rutile-type CoF2 was studied in HSE03, where its largest spin moment on one atom equals 2.787 μB. In experiments on CoF2 (P42/mnm), the ordered moment is 2.57 μB (rutile, powder, for Co, neutron diffraction).
Within GGA-PBE, In4P2AsBi in R3m, No. 160 is found to have a volume of 30.3 Å³ per atom.
MgRb2C2O6 in R-3m, No. 166 was studied in GGA-PBEsol, where its shear modulus (Hill average) equals 24.74 GPa, its Young's modulus (Hill average) equals 64.06 GPa, its Poisson's ratio (Hill average) equals 0.294, its longitudinal speed of sound in a polycrystal equals 4.823 km/s and its transverse speed of sound in a polycrystal equals 2.603 km/s.
A sheet of CuAlTe2 (+1.5% uniaxial strain in its plane, at right angles to a shortest lattice vector) was studied in PW91, where its ionization potential equals 4.55 eV.
Sb2Se3 in Pnma, No. 62 (uniaxial [010] strain of +1.5%) was studied in MACE-MPA-0+D3(BJ) (machine-learned potential), where its volume equals 27.5 Å³ per atom. In the lab, unstrained Sb2Se3 (Pnma) shows a volume of 27.09 Å³/atom (diffraction).
Within GGA-PBEsol, Sn2Si4C3Ge3 in P3m1 is found to have an energy of formation of 0.43 eV per atom.
Within SevenNet-l3i5 (machine-learned potential), AlScGaInSe6 in R3, No. 146 (remark: without LO-TO splitting) is found to have a top optical phonon of 257 cm⁻¹.
Within GGA-PBEsol, Nb2ScKO6 in P4/mmm, No. 123 is found to have a density of states within about 0.2 eV of the Fermi level of 0.497 states/eV per atom.
Sb2STe2 in P3m1 (-2.4% biaxial strain in the (0001) plane) was studied in PBE+D3(BJ), where its volume equals 27.8 Å³ per atom.
Within Tersoff (force field), a sheet of BN (-1.2% uniaxial strain along a shortest lattice vector) (remark: without LO-TO splitting) is found to have a top optical phonon of 1706 cm⁻¹.
wurtzite ZnTe was studied in GGA-PBE, where its energy relative to the zinc blende structure equals 6.28 meV/atom.
Mn3GeO4 in Cm was studied in rev-vdW-DF2, where its density equals 5.427 g/cm³, its mean distance to the nearest neighbour equals 2.019 Å, its lattice constant a equals 4.276 Å, its lattice constant b equals 4.114 Å, its lattice constant c equals 10.63 Å and its β of the conventional cell equals 99.37 °.
Within GGA-PBE, AlSc2Y3N6 in P3m1, No. 156 (P3m1 atomic arrangement with 7% mixed pairs) is found to have a volume of 12.6 Å³ per atom.
Cd2Sn2Se3Te in Pmmm, No. 47 (+2.25% (001) biaxial strain) was studied in GGA-PBE, where its longest distance from Sn to its first shell of neighbours equals 3.105 Å and its strain normal to the (001) plane equals -2.014 %.
Within GGA-PBE, AlGa3P2As2 in Amm2, No. 38 (uniaxial [010] strain of -1.2%) is found to have a longest distance from Al to its first shell of neighbours of 2.451 Å and a mean transverse strain of 0.268 %.
bct Sn in I4/mmm, No. 139 (starting from the Immm structure) was studied in GGA-PBEsol, where its density equals 7.501 g/cm³, its mean distance to the nearest neighbour equals 3.261 Å, its lattice constant a equals 3.947 Å, its lattice constant c equals 3.374 Å and its shortest distance from Sn to another atom equals 3.261 Å. When it is measured, a = 3.182, c = 5.831 Å (diffraction). When Sn (white tin, I41/amd) is measured, the density is 7.3 g/cm³ (293 K).
CuAu I (-0.5% (001) biaxial strain) was studied in GGA-PBEsol, where its lowest optical phonon at the zone centre (negative if imaginary) equals 141.1 cm⁻¹.
Within GGA-PBEsol, Si7Ge in Cm, No. 8 is found to have an energy of formation of 0.01 eV per atom.
Within PBE+U, V2ZnO4 in I41/a, No. 88 is found to have a volume of 11.2 Å³ per atom. Experiment gives V2ZnO4 (Fd-3m) a volume of 10.62 Å³/atom (diffraction).
GeBi3SbTe7 in P3m1 (-3% biaxial strain in the (0001) plane) was studied in rev-vdW-DF2 (remark: doubtful: the gap is so narrow that the bands may be inverted), where its mean electron mass equals 0.16 electron masses.
Within HSE, AlInP2 in P-4m2, No. 115 (uniaxial [001] strain of +1%) is found to have a calculated band gap of 2.27 eV. As measured, In0.5Al0.5P (zincblende random alloy, F-43m) has a smallest direct gap of 2.6 eV (film, low-temperature optical absorption).
A sheet of SnGeS2 was studied in HSE06@PBE, where its calculated band gap equals 1.47 eV.
Within optB86b-vdW, W2MoReS8 in Pmm2 (remark: doubtful: it includes the strain energy of another functional's geometry) is found to have an energy of formation of -0.86 eV per atom.
Within GGA-PBEsol, WVO5 in I4mm, No. 107 (under 4.5 GPa) is found to have a change in volume of -3.149 %.